Simulation summary

Compound	Space group	Case	Method	Remark	Result	expt.
monoclinic C8N2F4(0 0 1) slab	No. 5	-	r2SCAN+rVV10	-	valence band maximum below the vacuum level 7.22 eV	-
orthorhombic Sr2Si	-	-	r2SCAN	-	volume per atom 33.4 Å³ per atom	volume = 33.35 Å³/atom (diffraction)
tetragonal Ag2Au3Zn3	No. 99	-	PBEsol	-	volume per atom 15.7 Å³ per atom	-
rhombohedral CdIn4Sb4S	No. 160	-	G0W0@HSE06 with spin-orbit coupling	-	E_inv (G0W0, negative for inverted bands) 0.07 eV	-
orthorhombic Ho3Al4	No. 71	-	r2SCAN	4f moments left out; the magnetic order is undecided	maximum magnetic moment on an individual atom 0.17 μ_B; μ0M 0.07 T; spin polarization ratio at the Fermi energy (absolute value) 23 %; E(lowest non-FM order) − E(FM) 2 meV per magnetic atom	-
orthorhombic Zr2AlSi	No. 38	-	r2SCAN	-	rigidity modulus 80 GPa; E-modulus 199 GPa	-
2H-NbS2	-	-	rev-vdW-DF2	-	ΔEf -1.13 eV/atom	NbS2 (phase not stated): formation enthalpy = -356 kJ/mol (298.15 K)
wurtz-stannite Ag2CdGeS4	-	-	r2SCAN	-	ε∞ 6.29; frequency of the lowest Γ-point optical mode 29 cm^-1; wavenumber of the highest vibrational mode at the Brillouin zone center with TO–LO splitting 400 cm^-1; mean polar phonon frequency 166 cm^-1	-
monoclinic Ag2MgGeS4	No. 7	temperature: 300	r2SCAN	-	maximum directional lattice thermal conductivity at room temperature from the Boltzmann transport equation with r2SCAN 0.62 W m-1 K-1; r2SCAN-BTE orientationally averaged lattice thermal conductivity at room temperature in the isotopically pure limit 0.59 W m-1 K-1; four-phonon scattering rate of heat-carrying phonons normalized to their total rate at room temperature (Boltzmann equation, r2SCAN functional) 26.6 %; MFP below which phonons contribute 50% of κ_lat at room temperature (r²SCAN, BTE) 15.7 nm; κph,a (300 K, r2SCAN BTE) 0.61 W m-1 K-1; phonon thermal conductivity along b at room temperature from r²SCAN Boltzmann transport calculations 0.54 W m-1 K-1	-
trigonal CaMg2Sb2	No. 164	-	r2SCAN	-	density ρ 3.88 g/cm3; ΔE vs. competing phases -98 meV per atom; E_coh 3.01 eV/atom	density = 3.95 g/cm³ (Al2CaSi2 type, direct density measurement)
LiMg8Au6	R-3	-	r2SCAN	-	calculated energy gap 0.00 eV	-
orthorhombic Sc4SnS2	No. 63	-	r2SCAN	-	volume per atom 20.5 Å³ per atom	-
X2-Lu2SiO5	C2/c	-	r2SCAN	-	density ρ 7.42 g/cm3; ΔE vs. competing phases -10 meV per atom; E_coh 7.06 eV/atom	density = 7.4 g/cm³
rhombohedral Ti8C5	No. 166	-	isotropic Eliashberg theory in r2SCAN	-	superconducting critical temperature Tc from the isotropic Eliashberg equations 0.0 K	-
triclinic ScTi9N10	No. 2	-	r2SCAN+DMFT at 600 K with no U on the anions	-	optical spectral weight ratio SW_DMFT/SW_band (0.5 eV cutoff) 92 %; light transmittance τv (10 nm film, DMFT) 73 %; DMFT solar absorptance of a flat metal surface 29 %; α(633 nm) from DMFT 52.7 per μm; R(633 nm) from DMFT 78 %; paramagnetic gap from the DMFT optics calculation 0.0 eV	-
orthorhombic BaAl2Se2S2	No. 66	-	r2SCAN+rVV10	-	density ρ 3.63 g/cm3; ΔE vs. competing phases 7 meV per atom; E_coh 4.66 eV/atom	-